Computed values

Ba(IO3)2 in Cm by optB86b-vdW → theoretical E_gap 3.11 eV
Y₂MgGe₂ in P4/mbm, no. 127 by DFT-PBE → heat of formation -0.80 eV per atom
Be(N3)Br in P2/c by r2SCAN+rVV10 → min. optical phonon freq. 38 1/cm, highest Γ-point phonon frequency including LO–TO splitting 2436 1/cm, total width Δω of the hyperbolic spectral ranges 418 1/cm, ω_min of the polar optical modes 189 1/cm
Sr₂PdTl in Amm2, no. 38 by DFT-r2SCAN → V/N 32.0 Å3/atom
LiSrP in P6̄m2, no. 187 by DFT-HSE06 → static εr 17.6
ScMo2GaB4 in Pmmm by DFT-r2SCAN → ρ_calc 6.90 g cm⁻³, signed distance to the hull of all other phases (positive above) 149 meV per atom, cohesive energy Ec 5.88 eV per atom, density of states at the Fermi level 0.50 per eV per atom
InNbS2 in P63/mmc by DFT-r2SCAN → magnetic moment 0.00 Bohr magnetons per atom
Be2Si in Fm-3m by DFT-r2SCAN → ρ_calc 2.08 g cm⁻³, density of states at the Fermi level 0.121 per eV per atom
Li3CuZn5 in P-3m1 by DFT-r2SCAN → heat of formation -0.17 eV per atom
BaH₂S₂ in R3̄m, no. 166 by DFT-HSE06 → theoretical smallest direct gap 4.14 eV
SrHfN₂ in P4/nmm, no. 129 by DFT-r2SCAN → V/N 16.7 Å3/atom
Li₃InTe₂I₂ in R3̄m, no. 166 by DFT-HSE06 → theoretical smallest direct gap 1.22 eV
TlInCl₂ in Pmma, no. 51 by r2SCAN+rVV10 → V/N 28.9 Å3/atom
NaTaO₃ in R3̄, no. 148 by DFT-r2SCAN → heat of formation -2.87 eV per atom [expt.: NaTaO3 (orthorhombic perovskite, Pnma): formation enthalpy -1378 kJ/mol (powder, 298 K, oxide melt solution calorimetry with thermochemical cycle)]
ZrZnInAl in P4/mmm, no. 123 by DFT-r2SCAN → V/N 18.4 Å3/atom
Li₂HPO₄ in P2₁, no. 4 by DFT-r2SCAN → static εr 5.9